Computed values

crystal; space group; case; measured; theory; result
Ga2In2P3As; Fmm2; -; -; HISS; theoretical band gap 1.93 eV
Al3Cu; Pm-3n; -; -; HSE12s; density of states within about 0.2 eV of the Fermi level 0.356 states/eV per atom
rock-salt CdSe; -; +1% isotropic strain within the (001) plane; unstrained CdSe (P63mc): volume 28.05 Å³/atom (diffraction); r2SCAN meta-GGA; volume 23.3 Å³/atom
delafossite InCuO2; R-3m; +1.5% uniaxial deformation along [11-20], cell otherwise fixed; -; HSE06 hybrid DFT; "theoretical smallest direct gap 2.577 eV; energy relative to the unstrained cell 1.810 meV/atom; uniaxial stress, positive in tension 2.782 GPa"